Task: estimate the HISS result for K$_2$EuSiSe$_5$ [No. 14] (structure from r2SCAN with the rVV10 vdW correction).
Answer: computed band gap 2.57 eV
In experiments on K2EuSiSe5 (P21/c), the band gap is 2.0 eV (monoclinic).

Task: estimate the r²SCANh result for Ag$_2$In$_2$GeSe$_6$ [No. 9].
Answer: computed band gap 1.47 eV
When Ag2In2GeSe6 (Cc) is measured, the optical gap is 1.59 eV (single crystal, 200 K).

Task: estimate the HSE06 result for KAsSe$_2$ [No. 9].
Answer: computed band gap 2.42 eV

Task: estimate the revPBE result for pseudo-hollandite TlCr$_5$Se$_8$.
Answer: computed band gap 0.54 eV

Task: estimate the r²SCAN0 result for Ba$_4$Ga$_4$SnSe$_{12}$ (barium gallium tin selenide) [No. 114] (structure from r2SCAN with the rVV10 vdW correction).
Answer: computed band gap 3.36 eV
As measured, it has a band gap of 2.16 eV (tetragonal).

Q: What does B3LYP give for cubic zirconium tungstate [No. 198] (r²SCAN-relaxed geometry)?
A: The computed band gap is 5.52 eV.
As measured, ZrW2O8 (P213) has a band gap of 4.0 eV (powder).

Q: What does CAM-B3LYP give for vacancy-ordered double perovskite cesium tellurium iodide (structure from r2SCAN with the rVV10 vdW correction)?
A: The computed band gap is 3.87 eV.
As measured, Cs2TeI6 (Fm-3m) has a band gap of 1.5 eV (indirect).

Q: What does B3LYP give for huanzalaite (magnesium tungstate) (r²SCAN-relaxed geometry)?
A: The computed band gap is 5.18 eV.
Experimentally, it has a band gap of 4.06 eV (wolframite, direct, optical absorption).

Task: estimate the B3LYP result for marcasite-type FeSe2 [Pnnm].
Answer: computed band gap 2.38 eV
Experiment gives it a band gap of 0.9 eV.

Task: estimate the B3LYP result for Tb$_4$GaSbS$_9$ [No. 41] (r²SCAN-relaxed geometry) (remark: 4f levels left out).
Answer: computed band gap 3.53 eV
In the lab, Tb4GaSbS9 (Aea2) shows a band gap of 2.44 eV (orthorhombic).

Q: What does G0W0 from r²SCAN give for weissbergite (thallium antimony sulfide) [No. 2] (structure from r2SCAN with the rVV10 vdW correction)?
A: The computed band gap is 2.18 eV.
Measurements on it find a band gap of 1.54 eV (300 K, indirect, electroabsorption).

Q: What does mBJ give for iron oxychloride [No. 59] (cell and atomic positions from r²SCAN+U+rVV10)?
A: The computed band gap is 2.23 eV.
When it is measured, the band gap is 1.9 eV.

Q: What does HSE06 give for mercurous fluoride [No. 139]?
A: The computed band gap is 2.95 eV.

Q: What does HLE17 give for RbInS$_2$ (rubidium indium sulfide) [No. 15] (structure from r2SCAN with the rVV10 vdW correction)?
A: The computed band gap is 2.87 eV.

Q: What does PBE0 give for chalcopyrite CuGaS2 [I-42d]?
A: The computed band gap is 2.83 eV.
As measured, it has a band gap of 2.4 eV (chalcopyrite, direct).

Q: What does HSE06 give for cubic sodium tungstate?
A: The computed band gap is 6.68 eV.

Q: What does TASK give for BiTeI [P3m1] (on the r2SCAN+rVV10 structure)?
A: The computed band gap is 2.03 eV.
Experimentally, it has a band gap of 0.38 eV.

Q: What does r²SCAN+D3 give for FeSiO3 [Pbca] (remark: D3 may have made this false)?
A: The computed band gap is 0.97 eV.

Q: What does DD-RSH-CAM with spin-orbit coupling give for barium zinc oxysulfide [No. 63] (r²SCAN-relaxed geometry)?
A: The computed band gap is 4.17 eV.
In the lab, BaZnOS (Cmcm) shows a band gap of 3.9 eV (powder, diffuse reflectance).

Q: What does PBE0 give for tin selenohypodiphosphate [No. 14] (structure from r2SCAN with the rVV10 vdW correction)?
A: The computed band gap is 2.34 eV.
In experiments on it, the band gap is 1.73 eV (single crystal).

Task: estimate the r²SCAN0 result for skutterudite iridium triarsenide.
Answer: computed band gap 1.43 eV

Q: What does G0W0 from r²SCAN give for alpha-iron tetraphosphide (r²SCAN-relaxed geometry)?
A: The computed band gap is 1.31 eV.
When it is measured, the band gap is 0.32 eV (monoclinic, 300 K, thermal gap, twice the resistivity activation energy, resistivity vs temperature).

Q: What does vdW-DF-cx give for thallium selenate [No. 62]?
A: The computed band gap is 3.13 eV.

Task: estimate the HSEsol result for wurtz-stannite AgCd$_2$GaS$_4$.
Answer: computed band gap 2.16 eV
In the lab, AgCd2GaS4 (Pmn21) shows a band gap of 2.28 eV (single crystal, 297 K, optical absorption edge).